DFT-LDA run on SnNiPF (P4/mmm) finished: cell volume per atom = 15.9 Å³/atom
DFT (PBE) run on HgMnTe2 (P-4m2), -1.5% biaxial strain in the (001) plane finished: cell volume per atom = 33.2 Å³/atom
DFT-LDA run on CuPt-ordered In0.5Ga0.5Sb, at 2 GPa finished: cell volume per atom = 30.0 Å³/atom
MACE-MPA-0 (machine-learned potential) run on TiYAl2O6 (titanium yttrium aluminum oxide) (R32) finished: cell volume per atom = 9.9 Å³/atom
PET-OMat-S (machine-learned potential) run on KNbF3 (potassium niobium fluoride) (Pm-3m), at 12 GPa finished: cell volume per atom = 15.2 Å³/atom
MACE-MPA-0 (machine-learned potential) run on Hf2MoWSi8 (hafnium molybdenum tungsten silicide) (C222) finished: cell volume per atom = 14.8 Å³/atom
DFT (PBE) run on TiO2 (titanium dioxide) (P3121) finished: cell volume per atom = 20.0 Å³/atom; vs lab value: TiO2 (P42/mnm): volume = 10.41 Å³/atom (diffraction)
PBE+U run on Ca2FeNi3O8 (calcium iron nickel oxide) (Pc) finished: cell volume per atom = 11.8 Å³/atom
DFT (PBE) run on Cu3TeS3Cl (R3m), -1.6% (0001) biaxial strain finished: cell volume per atom = 20.2 Å³/atom; vs lab value: unstrained Cu3TeS3Cl (R3m): volume = 20.25 Å³/atom (diffraction)
PET-OMAD-S (machine-learned potential) run on BaNi2As2 (barium nickel arsenide) (C2/m) finished: cell volume per atom = 19.4 Å³/atom
vdW-DF-C09 run on WTiO4 (tungsten titanium oxide) (P-6m2) finished: cell volume per atom = 11.2 Å³/atom
DFT (PBEsol) run on Mg3ZnO4 (Cmmm), +1.2% biaxial strain in the (001) plane finished: cell volume per atom = 9.6 Å³/atom
PET-OMAD-S (machine-learned potential) run on Sc2InGa3N6 (scandium indium gallium nitride) (Pm), +1% (001) biaxial strain finished: cell volume per atom = 10.7 Å³/atom
MACE-MPA-0 (machine-learned potential) run on Ag-Cd compound Ag3Cd (P63/mmc), +0.75% [0001] uniaxial strain finished: cell volume per atom = 18.8 Å³/atom
PBE+D3(BJ) run on CaCdI4 (calcium cadmium iodide) (C2/m) finished: cell volume per atom = 37.5 Å³/atom
r2SCAN meta-GGA run on Si3C (P3m1), +1.6% (0001) biaxial strain finished: cell volume per atom = 15.4 Å³/atom
PBE+SOC run on bcc molybdenum finished: cell volume per atom = 15.9 Å³/atom; vs lab value: volume = 15.57 Å³/atom (diffraction)
DFT (PBEsol) run on Ca2TiTaO6 (calcium titanium tantalum oxide) (I4/m) finished: cell volume per atom = 11.7 Å³/atom
r2SCAN meta-GGA run on InVO4 (indium vanadate) (Cmmm) finished: cell volume per atom = 11.2 Å³/atom; vs lab value: InVO4 (Cmcm): volume = 13.53 Å³/atom (diffraction)
DFT (PBEsol) run on YInSi2O7 (C2) finished: cell volume per atom = 12.5 Å³/atom
DFT-LDA run on Sc2InAlO6 (scandium indium aluminum oxide) (R3), R3 ordering, 54% unlike pairs finished: cell volume per atom = 10.8 Å³/atom
WC run on Au-Ni compound AuNi (P4/mmm) finished: cell volume per atom = 13.8 Å³/atom
SevenNet-l3i5 (machine-learned potential) run on Th2Sb2SeS (P21/m), at 3 GPa finished: cell volume per atom = 25.1 Å³/atom
CHGNet 0.3.0 (machine-learned potential) run on Ca2NBr (calcium nitride bromide) (R-3m) finished: cell volume per atom = 20.8 Å³/atom